Formula & Space group & System & lab value & Method & Remark & Result \\
\hline
Li2FeAlO4 & Pmn21 & - & - & PBEsol & - & cell length a 6.174 Å; b 5.480 Å; c lattice constant 4.953 Å \\
Mo2PtC & P-3m1 & (10-10) surface, 10.0 Å film & - & HSE06 & doubtful: it includes the strain energy of another functional's geometry & γ_surf 2.20 J/m^2 \\
(100) InGa2P3 surface & C2/m & slab thickness = 17.9 Å & - & LDA & doubtful: it includes the strain energy of another functional's geometry & γ_surf 0.94 J/m^2 \\
(100) BaIrPdIn2 surface & P4/nmm & slab thickness = 7.0 Å & - & vdW-DF2 & - & calculated band gap 0.00 eV \\
Ti3Co2Cu & - & slab cut parallel to the (110) plane, ~8 Å thick & - & r2SCAN & doubtful & DOS near EF (about ±0.2 eV) 0.737 states/eV per atom; near-EF spin polarization 20.11 %; maximum atom-resolved spin moment 1.421 μ_B \\
SrN & C2/m & - & a = 13.46, b = 3.81, c = 6.723 Å (diffraction, on the paper's own axes) & r2SCAN & - & cell length a 13.59 Å; b 3.768 Å; c lattice constant 6.730 Å; density ρ 3.932 g/cc; ⟨dNN⟩ 2.229 Å; β (conventional cell) 94.84 ° \\
(110) Sc3PdAg2 surface & P4/mmm & slab thickness = 9.4 Å & - & PBEsol & - & DOS near EF (about ±0.2 eV) 0.974 states/eV per atom \\
CsTlF2 & C2/m & (001) surface, 10.8 Å film & - & LDA & - & calculated direct gap Eg,dir 3.652 eV \\